According to DFT (PBE), ordered AlAs<sub>0.5</sub>P<sub>0.5</sub> [R-3m] has an elastic constant C13 of 62.25 GPa, an elastic constant C33 of 147.1 GPa, an elastic constant C44 of 53.76 GPa, a Drude plasma energy (mean over directions) of 5.423 eV, a Drude plasma energy (in the basal plane) of 5.556 eV and a Drude plasma energy (along c) of 5.148 eV. According to r2SCAN meta-GGA, ordered Ta<sub>0.25</sub>Nb<sub>0.75</sub>C [Pm] (at the lattice parameters of TaNb<sub>3</sub>N<sub>4</sub>) has a density of states within about 0.2 eV of the Fermi level of 0.538 states/eV per atom. At the r2SCAN meta-GGA level, Li3 Nb1 S4 [P-43m] shows a calculated band gap of 3.14 eV. According to DFT (PBEsol), Cu1 I1 In1 P1 [I2<sub>1</sub>2<sub>1</sub>2<sub>1</sub>] (+3% equibiaxial strain in (100), other strain components zero) has a calculated smallest direct gap of 0.263 eV. According to PBE+D3(BJ), Cu1 In2 P1 S2 [I-4m2] has a volume of 22.7 Å³ per atom. At the r2SCAN+D3(BJ) level, As1 Bi5 Se4 Te5 [P3m1] shows a volume of 31.0 Å³ per atom. As measured, unstrained HfO2 (monoclinic, P21/c) has a smallest direct gap of 5.61 eV (powder, 300 K, diffuse reflectance). According to GW (G0W0@PBE), rutile HfO<sub>2</sub> [P4<sub>2</sub>/mnm] (uniaxial strain ∥ [100]: -3%) has a calculated smallest direct gap of 5.855 eV. When MgSiN2 (Pna21) at ambient pressure is measured, the band gap is 5.6 eV (X-ray emission and absorption). According to LAK, chalcopyrite MgSiN2 [I-42d] (at 5 GPa) has a calculated band gap of 4.49 eV. At the DFT-LDA level, Cd4 Ge1 S6 [Cc] (remark: doubtful: it includes the strain energy of another functional's geometry) shows an energy of formation of -0.60 eV per atom. At the DFT (PBEsol) level, O8 Pb6 Si1 [P6<sub>3</sub>mc] shows a volume of 19.7 Å³ per atom. At the DFT (PBEsol) level, Hf1 O8 Ti1 V2 [P2] shows a calculated band gap of 0.00 eV. At the r2SCAN meta-GGA level, tetradymite-type Sb<sub>2</sub>SeTe<sub>2</sub> (remark: doubtful: it includes the strain energy of another functional's geometry) shows an energy of formation of -0.18 eV per atom. According to DFT (PBE), Al2 Cu3 Ni2 [R3m] (biaxially strained by -3% in the (0001) plane) has a density of states within about 0.2 eV of the Fermi level of 0.489 states/eV per atom. At the MACE-MPA-0 (machine-learned potential) level, B2 La1 Sc1 Te6 [R-3] (remark: doubtful: it relaxed to a cell whose proportions differ from the given one's by over 8%) shows a lowest optical phonon at the zone centre (negative if imaginary) of 16.16 cm⁻¹. Measurements on S1 Se1 W1 (R3m) find an optical gap of 1.84 eV (film, 1 layer, photoluminescence band centre). At the HSE06@PBE level, S1 Se1 W1 [R3m] shows a calculated band gap of 1.26 eV. At the PBE+D3(BJ) level, C1 Na6 Se1 [P-6m2] shows a density of states within about 0.2 eV of the Fermi level of 0.220 states/eV per atom. Experimentally, unstrained PbSe (Fm-3m) has a volume of 28.67 Å³/atom (298 K, diffraction). At the GFN1-xTB (tight binding) level, rock-salt PbSe [Fm-3m] (uniaxial strain ∥ [110]: -0.8%) shows a volume of 25.9 Å³ per atom. According to DFT (PBEsol), a 2D sheet of Bi4 Sb2 Te9 (strained -0.5% along both in-plane axes) has an electron affinity of 4.31 eV. At the r2SCAN meta-GGA level, LuGa2AlO6 [R3] shows an energy of formation of -2.79 eV per atom. At the SevenNet-0 (machine-learned potential) level, ordered Cd<sub>0.5</sub>Zn<sub>0.5</sub>O [R-3m] shows a shear modulus (Hill average) of 34.45 GPa, a Young's modulus (Hill average) of 96.27 GPa, an energy relative to the R3m structure of 46.15 meV/atom, a Poisson's ratio (Hill average) of 0.397, a longitudinal speed of sound in a polycrystal of 5.257 km/s and a transverse speed of sound in a polycrystal of 2.170 km/s. Measurements on YTaO4 (C2/c) find a band gap of 5.0 eV (transmittance). According to DFT-LDA, M-YTaO4 [C2/c] has a calculated band gap of 4.02 eV. According to DFT (PBEsol), Hf1 O8 Si2 Sn1 [I-4] has a calculated smallest direct gap of 3.005 eV. At the rev-vdW-DF2 level, C2 Pb1 Si2 Sn1 [P3m1] (biaxially strained by +1.5% in the (0001) plane) shows a volume of 17.3 Å³ per atom. At the PET-OMAD-S (machine-learned potential) level, ordered Hf<sub>0.5</sub>Ti<sub>0.5</sub>C [P4/mmm] shows a bulk modulus of 248 GPa.